Volume: calculated and measured

TbCo3B2 (P6/mmm). Experiment gives 11.07 Å³/atom (diffraction). Calculations give 10.67 Å³/atom with r2SCAN+rVV10 and 10.72 Å³/atom with r2SCAN.

Yb3Ge8 (P-1). Measurements give 21.10 Å³/atom (diffraction). Calculations give 21.25 Å³/atom with r2SCAN.

Nd2GeB2O8 (Pbcn). Measurements give 11.18 Å³/atom (293 K, diffraction). Calculations give 11.27 Å³/atom with r2SCAN.

Ti5Sb3 (Pnma). Measurements give 19.00 Å³/atom (diffraction). Calculations give 18.45 Å³/atom with PBEsol, 18.86 Å³/atom with r2SCAN+rVV10 and 19.11 Å³/atom with r2SCAN.

CaFe4O6 (Cmcm). In the lab it is 10.61 Å³/atom (diffraction). Calculations give 10.33 Å³/atom with r2SCAN+rVV10, 10.42 Å³/atom with r2SCAN and 10.61 Å³/atom with r2SCAN+U.

K3Na4Si3(BF4)F18 (Imm2). Measurements give 13.13 Å³/atom (diffraction). Calculations give 12.95 Å³/atom with r2SCAN.

YbAuCd (Pnma). Experiment gives 23.12 Å³/atom (diffraction). Calculations give 22.85 Å³/atom with r2SCAN.

RbSb3Se5 (P21/c). Experiment gives 29.61 Å³/atom (diffraction). Calculations give 30.06 Å³/atom with r2SCAN+rVV10.